DFT results

Compound; Symmetry; Case; experiment; Method; Result
hexagonal ZnSe; P6_3mc, #186; -; ZnSe (F-43m): volume = 22.55 Å³/atom (diffraction); PET-OMAD-S (machine-learned potential); volume 22 Å³ per atom
Cu3Au-type Ni3Mn; -; uniaxially strained by +2% along [110], zero transverse strain; unstrained Ni3Mn (Pm-3m): ordered moment = 3.18 μB (for Mn, ordered alloy, average Mn moment); DFT-PBEsol; "density of states within about 0.2 eV of the Fermi level 1.119 states/eV per atom; mean Fermi velocity 2.407 10⁵ m/s; spin polarisation near the Fermi level 12.08 %; largest spin moment on one atom 3.107 μB; energy relative to the unstrained cell 4.645 meV/atom; uniaxial stress, positive in tension 6.769 GPa"